Simulation summary

Pb3Se2Te (C2/c) | r²SCAN | energy of formation -0.6 eV per atom
Pb2TiCrO6 (P4/mmm) | SevenNet-l3i5 (machine-learned potential) (remark: without LO-TO splitting) | top optical phonon 530 cm⁻¹
α-PbCsI3 (Pm-3m) | RPBE | volume 56 Å³ per atom [measured: PbCsI3 (Pnma): volume = 44.39 Å³/atom (293 K, diffraction)]
chalcopyrite CdSiAs2, biaxial ε∥ = +1.5%, (001) plane | WC | volume 24 Å³ per atom
ThTc2Si2 (I4/mmm), -1.6% biaxial strain in the (001) plane | GGA-PBEsol | density of states within about 0.2 eV of the Fermi level 0.965 states/eV per atom | energy relative to the unstrained cell 4.043 meV/atom | mean in-plane stress, positive in tension -2.652 GPa
cubic perovskite ZrBaO3, initial symmetry R3m | GW (G₀W₀@PBE) | calculated band gap 4.6 eV [measured: band gap = 5.3 eV (cubic perovskite)]
YRu3Si2 (P6/mmm) | PET-MAD-S 1.6 (machine-learned potential) | volume 16 Å³ per atom
B2NP (P-4m2) | PET-OMAD-S (machine-learned potential) (remark: without LO-TO splitting) | top optical phonon 906 cm⁻¹
Rb4MnBi2 (C2221) | GGA-PBE | net moment 0.0 μB per atom
Mg2SnGeO6 (Cm), -1.5% biaxial strain in the (100) plane | GGA-PBEsol | lattice constant a 12.97 Å | lattice constant b 3.101 Å | lattice constant c 5.905 Å | density 4.786 g/cm³ | mean distance to the nearest neighbour 1.865 Å | shortest distance from Ge to its first shell of neighbours 1.713 Å
Cs3Cl2Br (Immm) | GGA-PBE | lowest optical phonon at the zone centre (negative if imaginary) 36.39 cm⁻¹ | mean electronic relative permittivity 2.413
Cu2Mn2AsP (P4mm) | SevenNet-l3i5 (machine-learned potential) (remark: not the ground state) | energy of formation -0.1 eV per atom